DFT results

| Formula | Space group | System | expt. | Method | Remark | Result |
|---|---|---|---|---|---|---|
| Zr3N4 | C2/m | - | - | r²SCAN | - | elastic Debye temperature 620.1 K |
| Ba3SnTe4 | Pm-3m | - | - | HSE06 | - | calculated band gap 1.32 eV |
| ZrMoN | P4/nmm | - | - | PBEsol | - | density of states within about 0.2 eV of the Fermi level 0.424 states/eV per atom; shear modulus (Hill average) 146.2 GPa; Young's modulus (Hill average) 370.0 GPa; elastic constant C11 470.7 GPa; elastic constant C12 163.6 GPa; elastic constant C13 152.7 GPa |
| CaZnGa2Al | I-4m2 | +1.5% biaxial strain in the (001) plane | - | HISS | - | volume 19.8 Å³ per atom |
| Ti2Cr | Cmcm | at 2 GPa | - | PBEsol | - | lowest optical phonon at the zone centre (negative if imaginary) 113.8 cm⁻¹ |
| MgCdVO4 | Cm | - | - | revPBE0 | - | largest spin moment on one atom 0.849 μB |
| Ta2Ru | P-3m1 | - | - | HSE06 | - | volume 16.2 Å³ per atom |
| wurtzite SiC | - | ε_[1-100] = -1.6%, uniaxial | unstrained SiC (2H, P63mc): band gap = 3.33 eV | PBEsol+D3(BJ) | - | calculated band gap 2.00 eV |
| CdSnZn2Te4 | C2/m | - | - | r²SCAN | - | lowest optical phonon at the zone centre (negative if imaginary) 34.15 cm⁻¹ |
| Ca4AsTe2Cl | I4/mmm | - | - | PBEsol | - | static dielectric constant 19.1 |
| Cd3SnS2Te2 | P3m1 | at a pressure of 6 GPa | - | HSE06 | - | volume 28.3 Å³ per atom |
| AgAl | Amm2 | - | AgAl (R-3m): volume = 17.18 Å³/atom (diffraction) | r²SCAN | - | volume 17.8 Å³ per atom |
| Ag2CdPbTe4 | I-42m | - | - | HSE06 | - | formation energy -0.26 eV per atom |
| ZrRhPdAl | F-43m | - | - | r²SCAN+D3(BJ)-ATM | - | density of states within about 0.2 eV of the Fermi level 0.637 states/eV per atom; mean Fermi velocity 4.240 10⁵ m/s; Drude plasma energy (mean over directions) 4.321 eV; resistivity times mean free path, ρλ (mean over directions) 11.43 10⁻¹⁶ Ω m² |
| Sr2CdTeO6 | Fm-3m | - | Sr2CdTeO6 (P21/c): band gap = 3.8 eV (powder, diffuse reflectance) | PBEsol | - | calculated smallest direct gap 1.353 eV |
| AlInSiS | Cc | - | - | PBEsol | - | calculated band gap 1.21 eV |
| Cs2SeI4 | I4/mmm | (001)-plane biaxial strain: -2.4% | - | PBEsol | - | lowest optical phonon at the zone centre (negative if imaginary) 12.50 cm⁻¹; mean electronic relative permittivity 4.350; long-wavelength refractive index (mean over directions) 2.086 |
| InBi3Sb4O12 | P1 | - | - | SevenNet-l3i5 (machine-learned potential) | doubtful: it relaxed to a cell whose proportions differ from the given one's by over 8% | bulk modulus 16 GPa |
| AuNCO | Cmcm | - | - | vdW-DF2 | - | formation energy 0.24 eV per atom |
| BaV2O6 | C2/m | - | - | PBEsol+DMFT | - | largest lasting moment of a d shell in the paramagnet 0.000 μB; largest instantaneous moment of a d shell 1.468 μB |
| Ru2Ti3Al | Amm2 | - | - | r²SCAN | - | formation energy -0.59 eV per atom |
| Zr6HfAl | P-6m2 | - | - | TM | - | density of states within about 0.2 eV of the Fermi level 0.792 states/eV per atom |
| CsKLiSb | R3m | - | - | r²SCAN | doubtful | hole mass (harmonic mean over directions) 0.833 m_e |
| Fe8Co2InSn | I4/mmm | - | - | HSE06 | doubtful: it relaxed to a cell whose proportions differ from the given one's by over 8% | density of states within about 0.4 eV of the Fermi level 0.347 states/eV per atom; spin polarisation near the Fermi level -35.32 %; largest spin moment on one atom 3.237 μB |